formula  space group  case  method  remark  result  measured
CsPbTlCl6  P312  -  GGA-PBEsol  without LO-TO splitting  highest-frequency Γ mode without LO–TO splitting 236 1/cm  -
NbRhSn half-Heusler  -  -  GGA-PBEsol  without LO-TO splitting  highest-frequency Γ mode without LO–TO splitting 224 1/cm  -
Fr2AsOCl4F  I4mm  -  HSEsol  -  theoretical minimum direct energy gap 3.448 eV  -
GaP  Pa-3  lattice fixed to that of GaAs  HSEsol  -  theoretical energy gap 0.52 eV  unstrained GaP (zinc blende, F-43m): band gap = 2.26 eV (indirect)
Ge3C  R-3m  -  r²SCAN  -  electronic DOS in a window of about ±0.2 eV centered on the Fermi energy 0.073 states/eV per atom  -
Zr4CN3  Cmmm  -  PET-OMAD-S (machine-learned potential)  without LO-TO splitting  highest-frequency Γ mode without LO–TO splitting 604 1/cm  -
MgNb2Rh3  P4/mmm  -  r²SCAN  -  average volume per atom 15.4 Å^3/atom  -
BaAu2SiTe3Se  P1  -  HSE06  without LO-TO splitting  highest-frequency Γ mode without LO–TO splitting 398 1/cm  -
Ag2P2O7  C2/m  under +2.25% shear between [001] and [010]  GGA-PBEsol  -  electronic DOS in a window of about ±0.4 eV centered on the Fermi energy 0.304 states/eV per atom; strain energy 0.807 meV per atom; τ 0.887 GPa  -
WPtAu  I4mm  -  r2SCAN+rVV10  -  formation energy from the elements 0.00 eV/atom  -
Sc2IrPd  P4/mmm  -  HSE06  -  elastic stiffness c13 116.2 GPa; elastic stiffness c33 193.5 GPa; elastic stiffness c44 64.51 GPa; ν (Hill average) 0.318; polycrystalline P-wave velocity 4.892 km s⁻¹; transverse sound velocity v_t of the polycrystalline aggregate 2.528 km s⁻¹  -
HfSn2GeO8  Cmm2  -  HSE06  -  theoretical minimum direct energy gap 3.679 eV  -
SnSe  R-3m  -  HSE06  -  theoretical minimum direct energy gap 0.242 eV  SnSe (orthorhombic layered Pmcn, Pnma): smallest direct gap = 1.05 eV (300 K, polarised white-light reflection/transmission)
GaSb3SeTe5  Pm  -  r2SCAN+SOC  doubtful: it includes the strain energy of another functional's geometry  formation energy from the elements -0.17 eV/atom  -
CaThF6  Fm-3m  -  PET-MAD-S 1.6 (machine-learned potential)  without LO-TO splitting  highest-frequency Γ mode without LO–TO splitting 583 1/cm  -
K2MgH3F  Immm  (001) biaxial strain, ε = +1%  TASK  -  theoretical energy gap 6.33 eV  -
MoWN  Pmmn  -  LAK  doubtful: it includes the strain energy of another functional's geometry  formation energy from the elements -0.21 eV/atom  -
SrAgSCl  P4/nmm  -  GGA-PBEsol  -  average volume per atom 22.0 Å^3/atom  -
Al5P2As3  I-4m2  -  GFN1-xTB (tight binding)  -  average volume per atom 21.5 Å^3/atom  -
FeCr2S4  C2/m  -  r²SCAN  -  electronic DOS in a window of about ±0.2 eV centered on the Fermi energy 0.598 states/eV per atom  -
ScTaN2O  Ima2  -  HSE06  -  theoretical energy gap 1.95 eV  -
BaSr2SiO5  Fmmm  -  r²SCAN  -  average high-frequency dielectric constant 3.368; n_∞ (orientational average) 1.835  -
BeZn3S4  I-42m  -  r²SCAN  -  static dielectric constant 8.3  -
Sb2Sc2SeS3Te2  Cm  -  r2SCAN+D3(BJ)  -  mass per unit volume 4.814 g cm⁻³; average distance from each atom to its closest neighbor 2.652 angstrom; unit-cell parameter a 19.21 angstrom; lattice parameter b 3.892 angstrom; lattice parameter c 7.081 angstrom; interaxial angle β in the conventional cell 95.51 °  -
MgLu2GeO6  R3  -  GGA-PBEsol  -  theoretical energy gap 4.03 eV  -
Li2MgHgN2  R3m  -  HSE06  -  theoretical energy gap 0.35 eV  -
Rb3LaBr6  C2/m  -  r²SCAN  -  average high-frequency dielectric constant 2.576; n_∞ (orientational average) 1.605  -
Zr3CoPtNiAl3  P-6  -  MACE-MPA-0 (machine-learned potential)  -  G_H 50.15 GPa; Hill-averaged Young's modulus 134.2 GPa; elastic stiffness c11 199.3 GPa; elastic stiffness c12 88.45 GPa; elastic stiffness c13 126.2 GPa; elastic stiffness c33 159.3 GPa  -
CsRb2MnO4  I-4  lattice fixed to that of CsRb2ReO4  HSE06  -  maximum site-projected spin moment 1.657 Bohr magnetons  -
Ni7Ge  Fm-3m  -  HSE06  doubtful  formation energy from the elements -0.22 eV/atom  -
RbPtF6  R-3m  -  OFR2  doubtful: the cell's symmetry or starting geometry may have kept it from a lower structure  electronic DOS in a window of about ±0.2 eV centered on the Fermi energy 1.472 states/eV per atom  -
SnSiO4  I-4  (001) biaxial strain, ε = +3%  HSE06  -  average volume per atom 19.1 Å^3/atom  -